compound; space group; method; lattice parameter a [angstrom]; cell length b [angstrom]; c [angstrom]; measured
Pd3Si; No. 62; revTPSS; 5.707; 7.565; 5.250; a = 5.735, b = 7.555, c = 5.26 Å (diffraction, on the paper's own axes)